First-principles data

Within r²SCAN0, triclinic Y16CoW7O48 in P1 (remark: the magnetic order is undecided) is found to have a site magnetic moment (max.) of 0.80 μB and a saturation magnetic polarisation Js of 0.04 T.
La3O3Se in C2/m was studied in r²SCAN+rVV10 (remark: the magnetic order is undecided), where its site magnetic moment (max.) equals 0.08 μB, its saturation magnetic polarisation Js equals 0.07 T and its modulus of the electron spin polarization P(EF) equals 36 %.
triclinic Cs3CaCu4(SO4)8 in P1 was studied in r²SCAN+U (remark: the magnetic order is undecided), where its site magnetic moment (max.) equals 1.03 μB, its saturation magnetic polarisation Js equals 0.05 T and its E(lowest non-FM order) − E(FM) equals -2 meV per magnetic atom.
rhombohedral Li3Cr3TiO8 in R-3m was studied in r²SCAN+U, where its site magnetic moment (max.) equals 2.43 μB, its saturation magnetic polarisation Js equals 0.00 T and its E(lowest non-FM order) − E(FM) equals -28 meV per magnetic atom.
MnGa2 in P-1 was studied in r²SCAN, where its site magnetic moment (max.) equals 3.47 μB, its saturation magnetic polarisation Js equals 0.00 T, its modulus of the electron spin polarization P(EF) equals 0.00 % and its E(lowest non-FM order) − E(FM) equals -178 meV per magnetic atom.
Within r²SCAN, Ti3Ir3Al2 in P4/mmm (remark: the magnetic order is undecided) is found to have a site magnetic moment (max.) of 0.57 μB, a saturation magnetic polarisation Js of 0.05 T, a modulus of the electron spin polarization P(EF) of 5 % and an E(lowest non-FM order) − E(FM) of -3 meV per magnetic atom.
tetragonal MoFe31Pd32 in I4/mmm was studied in r²SCAN, where its site magnetic moment (max.) equals 3.30 μB, its saturation magnetic polarisation Js equals 1.42 T, its modulus of the electron spin polarization P(EF) equals 56 % and its E(lowest non-FM order) − E(FM) equals 18 meV per magnetic atom.
Within r²SCAN, tetragonal LaNiGeN in P4/nmm (remark: the magnetic order is undecided) is found to have a site magnetic moment (max.) of 0.35 μB, a saturation magnetic polarisation Js of 0.00 T, a modulus of the electron spin polarization P(EF) of 0.00 % and an E(lowest non-FM order) − E(FM) of -3 meV per magnetic atom.
Pr5Si3 in I4/mcm was studied in r²SCAN (remark: 4f moments left out), where its site magnetic moment (max.) equals 0.36 μB, its saturation magnetic polarisation Js equals 0.05 T, its modulus of the electron spin polarization P(EF) equals 39 % and its E(lowest non-FM order) − E(FM) equals 29 meV per magnetic atom.
Within B3LYP, Ba7LuTa16O48 in Cm (remark: the magnetic order is undecided) is found to have a site magnetic moment (max.) of 0.16 μB and a saturation magnetic polarisation Js of 0.01 T.
rhombohedral CdNiFe4O8 in R3m was studied in r²SCAN+U, where its site magnetic moment (max.) equals 3.96 μB, its saturation magnetic polarisation Js equals 0.89 T and its E(lowest non-FM order) − E(FM) equals -106 meV per magnetic atom.
monoclinic Ti2Si2O7 in C2/m was studied in r²SCAN+U, where its site magnetic moment (max.) equals 0.73 μB, its saturation magnetic polarisation Js equals 0.00 T and its E(lowest non-FM order) − E(FM) equals -10 meV per magnetic atom.
CaFeO2 in P-421m was studied in r²SCAN+U+rVV10, where its site magnetic moment (max.) equals 3.34 μB, its saturation magnetic polarisation Js equals 0.00 T and its E(lowest non-FM order) − E(FM) equals -98 meV per magnetic atom.
orthorhombic Sr7Cu8VO16 in Imm2 was studied in r²SCAN+U (remark: the magnetic order is undecided), where its site magnetic moment (max.) equals 1.56 μB, its saturation magnetic polarisation Js equals 0.06 T, its modulus of the electron spin polarization P(EF) equals 2 % and its E(lowest non-FM order) − E(FM) equals -2 meV per magnetic atom.
Within r²SCAN+rVV10, orthorhombic CrSI in Pmmn (remark: the magnetic order is undecided) is found to have a site magnetic moment (max.) of 2.80 μB, a saturation magnetic polarisation Js of 0.46 T and an E(lowest non-FM order) − E(FM) of 0.0 meV per magnetic atom.
monoclinic Mn5Fe2 in C2/m was studied in r²SCAN (remark: the magnetic order is undecided), where its site magnetic moment (max.) equals 3.59 μB, its saturation magnetic polarisation Js equals 0.00 T, its modulus of the electron spin polarization P(EF) equals 0.00 % and its E(lowest non-FM order) − E(FM) equals -146 meV per magnetic atom.
Within r²SCAN, AuCu3-type GdSn3 is found to have a site magnetic moment (max.) of 7.13 μB, a saturation magnetic polarisation Js of 0.00 T, a modulus of the electron spin polarization P(EF) of 0.00 % and an E(lowest non-FM order) − E(FM) of -27 meV per magnetic atom.
Within r²SCAN+U, monoclinic CuNi8Rh15O32 in Cm (remark: the magnetic order is undecided) is found to have a site magnetic moment (max.) of 1.64 μB, a saturation magnetic polarisation Js of 0.04 T and an E(lowest non-FM order) − E(FM) of -8 meV per magnetic atom.
cubic VSi28C3 in I-43m was studied in B3LYP, where its site magnetic moment (max.) equals 2.11 μB, its saturation magnetic polarisation Js equals 0.05 T and its E(lowest non-FM order) − E(FM) equals 24 meV per magnetic atom.
Within r²SCAN+rVV10, Nb3SiTe6 in Pnma (remark: the magnetic order is undecided) is found to have a site magnetic moment (max.) of 0.17 μB, a saturation magnetic polarisation Js of 0.02 T, a modulus of the electron spin polarization P(EF) of 8 % and an E(lowest non-FM order) − E(FM) of 0.0 meV per magnetic atom.
Within r²SCAN, NaMnAs in P4/nmm is found to have a site magnetic moment (max.) of 3.96 μB, a saturation magnetic polarisation Js of 0.00 T and an E(lowest non-FM order) − E(FM) of -461 meV per magnetic atom. Experiment gives it an ordered moment of 4 μB (tetragonal Cu2Sb-type, powder, for Mn, neutron diffraction).
Nb3Au in Pm-3n was studied in r²SCAN+rVV10 (remark: the magnetic order is undecided), where its site magnetic moment (max.) equals 0.12 μB, its saturation magnetic polarisation Js equals 0.10 T, its modulus of the electron spin polarization P(EF) equals 11 % and its E(lowest non-FM order) − E(FM) equals 1 meV per magnetic atom.
Within r²SCAN, trigonal MnFe4Ga in P3m1 is found to have a site magnetic moment (max.) of 2.65 μB, a saturation magnetic polarisation Js of 2.00 T, a modulus of the electron spin polarization P(EF) of 6 % and an E(lowest non-FM order) − E(FM) of 40 meV per magnetic atom.
orthorhombic BaYFeO4 in Pnma was studied in r²SCAN+U, where its site magnetic moment (max.) equals 3.89 μB, its saturation magnetic polarisation Js equals 0.00 T and its E(lowest non-FM order) − E(FM) equals -159 meV per magnetic atom.